r2SCAN+rVV10 gives calcium lanthanum copper arsenide (CaLaCu$_2$As$_2$) [P$\bar{3}$m1, No. 164] a formation enthalpy of -1.01 eV atom⁻¹.

r2SCAN0+SOC gives Ge$_2$N$_2$O [Cmc2$_1$, No. 36] a cell volume per atom of 13.6 Å3/atom. In the lab, it shows a volume of 13.68 Å³/atom (diffraction).

PBEsol gives yttrium silver silicide (YAg$_2$Si$_2$) [I4/mmm, No. 139] a formation enthalpy of -0.49 eV atom⁻¹.

r2SCAN predicts that ordered Zr$_{0.5}$Ti$_{0.5}$Au$_4$ [P4/m, No. 83] has a cell volume per atom of 17.5 Å3/atom.